DFT results

Crystal  Symmetry  Functional  Volume [Å³ per atom]  experiment
monoclinic Gd7HfV7SiO32  Cm, No. 8  hybrid DFT (HSE06)  13.3  -
hexagonal germanium arsenide  P6_3/m, No. 176  DFT (r2SCAN)  38.3  -
triclinic GdCuGe24Si32P5H  P1, No. 1  DFT (r2SCAN)  20.8  -
monoclinic indium vanadium oxide (InVO2)  C2/m, No. 12  DFT (r2SCAN)  13.0  -
trigonal zirconium oxide (Zr3O)  P321, No. 150  DFT-PBEsol  17.5  Zr3O (R-3c): volume 17.83 Å³/atom (diffraction)
orthorhombic Zn3As2S2  C222, No. 21  r²SCAN+rVV10  21.4  -
triclinic tantalum tungsten molybdenum oxide (Ta2WMo2O14)  P1, No. 1  r²SCAN+rVV10  13.9  -
Pt2Sb  Pnma  DFT (r2SCAN)  18.1  -